B2 HfCo (space group Pm-3m), at 12 GPa | PBEsol (remark: not the ground state; doubtful) | magnetic moment per atom 0.00 μB/atom
L10 NiCu, -2.4% biaxial strain in the (001) plane | r2SCAN (remark: doubtful) | D(E) averaged from about 0.2 eV below to about 0.2 eV above E_F 0.964 states/eV per atom
ZrSi2O6 (space group C222), at 4.5 GPa | PBEsol | average electron effective mass 0.58 m_0
BeGeP2 (space group I-42d), -3% uniaxial strain along [001] | PBEsol | E_strain 6.175 meV per atom | σ (uniaxial, tension positive) -3.647 GPa
VWN2 (space group Imm2), -1% biaxial strain in the (010) plane | PBEsol | V/N 9.1 Å3/atom
AlB3N4 (space group C2/m) | PET-OMat-S (machine-learned potential) (remark: doubtful: it includes the strain energy of another functional's geometry) | E_form -0.99 eV/atom
InGa2N3 (space group Cm), +3% biaxial strain in the (001) plane, other dimensions held | PBE+D3(BJ) | computed minimum direct band gap 0.562 eV
β-V2N (space group P-31m), -0.5% uniaxial strain along [11-20] | PBEsol | D(E) averaged from about 0.2 eV below to about 0.2 eV above E_F 0.543 states/eV per atom | E_strain 0.301 meV per atom | σ (uniaxial, tension positive) -1.844 GPa
GaAlN2 (space group P3m1), +0.8% biaxial strain in the (0001) plane | PBEsol | m_h* (harmonic average over directions) 0.682 m_0 | E_strain 1.821 meV per atom | average in-plane normal stress (+ tensile, − compressive) 3.435 GPa
Ni2Bi3 (space group P-3m1) | PET-OMat-S (machine-learned potential) | B_0 61 GPa
HfPI (space group P3m1) | PBE+D3(BJ) | polycrystalline shear modulus in the Voigt-Reuss-Hill approximation 24.82 GPa | isotropic Young's modulus in the Voigt–Reuss–Hill (VRH) scheme 59.68 GPa | elastic stiffness constant C11 100.8 GPa | elastic stiffness constant C12 21.96 GPa | elastic stiffness constant C13 7.70 GPa
InGa5As3Bi3 (space group P3m1), on the lattice of InGa5As3Sb3 | r²SCANh | computed E_gap 0.24 eV
CdSnO2 (space group P4mm), at 2 GPa | LDA | computed E_gap 0.23 eV
Ca3Zn2O5 (space group R-3m) | rigid-ion Morse (force field) | polycrystalline shear modulus in the Voigt-Reuss-Hill approximation 57.02 GPa | isotropic Young's modulus in the Voigt–Reuss–Hill (VRH) scheme 149.9 GPa | elastic stiffness constant C11 185.8 GPa | elastic stiffness constant C12 113.3 GPa | elastic stiffness constant C13 93.66 GPa | elastic stiffness constant C33 244.9 GPa
H2ZnO2, 2D sheet | r2SCAN | CBM depth below vacuum 1.11 eV
Ge, at 2.5 GPa | LDA | V/N 21.2 Å3/atom [measured: Ge (Fd-3m) at ambient pressure: volume 22.63 Å³/atom (298 K, diffraction)]